Simulation summary

Q: What does r2SCAN+U give for Ca2MgFeSi4O12 (C2)?
A: The max. atomic moment is 3.47 μ_B, the magnetisation μ0M is 0.00 T and the energy of the lowest non-ferromagnetic order relative to the ferromagnetic state is -1 meV per magnetic atom.

Q: What does r2SCAN+rVV10 give for InBS3 (C2/c)?
A: The ΔHf is -0.59 eV per atom.

Q: What does DD-RSH-CAM with spin-orbit coupling give for BeAlZrBO6 (P-1)?
A: The calculated difference between the lowest direct and fundamental band gaps (E_dir − Eg) in DD-RSH-CAM is 0.00 eV.

Task: estimate the r2SCAN result for Zn₂Y₂O₅ (Pc).
Answer: volume 13.2 A^3/atom

Q: What does r2SCAN give for the (211) surface plane of Nb₂TaLiN₄ (Pmma)?
A: The E_vac − EF is 4.09 eV.

Task: estimate the r2SCAN result for Ni₈La (R-3m).
Answer: ΔHf -0.05 eV per atom

Q: What does r2SCAN give for TaTi₂N₂ (R-3m)?
A: The calculated bandgap is 0.00 eV.

Q: What does r2SCAN give for ZnInHfN3 (P63mc)?
A: The ΔHf is -0.76 eV per atom.

Q: What does r2SCAN+rVV10 give for WSe₅ (R3m)?
A: The net spin moment is 0.00 Bohr magnetons per atom.

Q: What does PBEsol+DMFT at 600 K with a fixed double counting, paramagnetic give for VSi₂P₄ (R3m) (double counting: fixed, bands: pbesol, kelvin: 600)?
A: The DMFT gap in the paramagnetic phase is 0.0 eV, the DMFT mass enhancement is 1.66, the γ_DMFT per f.u. is 14.2 mJ/(mol K²), the largest long-lived local moment of the paramagnet along a single axis from dynamical mean-field theory is 0.58 μ_B and the max. local √⟨m_z²⟩ (DMFT) is 1.86 μ_B.

Task: estimate the r2SCAN+rVV10 result for InSc₃Se₆ (P2).
Answer: density 4.93 g/cm^3, decomposition energy (negative if stable) 13 meV atom⁻¹ and E_coh 4.79 eV per atom

Q: What does r2SCAN give for CoMnAs (P4/nmm)?
A: The ΔHf is -0.33 eV per atom.

Task: estimate the r2SCAN result for delafossite CuYO₂ (R-3m).
Answer: rigidity modulus 37 GPa and modulus of elasticity 101 GPa

Task: estimate the HSE06 result for ZrCa₃Se₄ (P3m1).
Answer: calculated smallest valence-to-conduction band separation at the same k-point 0.87 eV and calculated E_gap with SO coupling 0.45 eV

Task: estimate the r2SCAN result for Cr₇Ge (P4/nmm).
Answer: density 6.94 g/cm^3, decomposition energy (negative if stable) 17 meV atom⁻¹, E_coh 3.52 eV per atom and DOS(EF) 0.33 per eV per atom

Q: What does r2SCAN give for CrN (chromium nitride) (P-6m2) (ISPIN = 1)?
A: The bulk elastic modulus is 384 GPa.
In the lab, CrN (Pnma) shows a bulk modulus of 243 GPa (zero-pressure modulus from compression).

Task: estimate the r2SCAN+U result for marokite-type trimanganese tetraoxide.
Answer: net spin moment 0.00 Bohr magnetons per atom
In experiments on Mn3O4 (spinel), the saturation moment per atom is 0.264 μB (4 K).

Task: estimate the r2SCAN result for AlGaScFeN₄ (P3m1).
Answer: volume 11.2 A^3/atom

Task: estimate the r2SCAN result for HfMn₃SrN₅ (Cmcm).
Answer: volume 12.3 A^3/atom

Q: What does r2SCAN+rVV10 give for Cr₄Sb₂P₃ (Pmn2₁)?
A: The volume is 17.0 A^3/atom.

Task: estimate the r2SCAN result for PdLa₂SiO₆ (P2₁/c).
Answer: volume 13.8 A^3/atom

Q: What does r2SCAN give for PtNi₄Co₃ (P4/mmm)?
A: The volume is 11.3 A^3/atom.

Task: estimate the HSE06 result for InN₃O₆ (R-3).
Answer: calculated bandgap 3.76 eV

Task: estimate the optB86b-vdW result for CuTeCl (Ibca).
Answer: ΔHf -0.37 eV per atom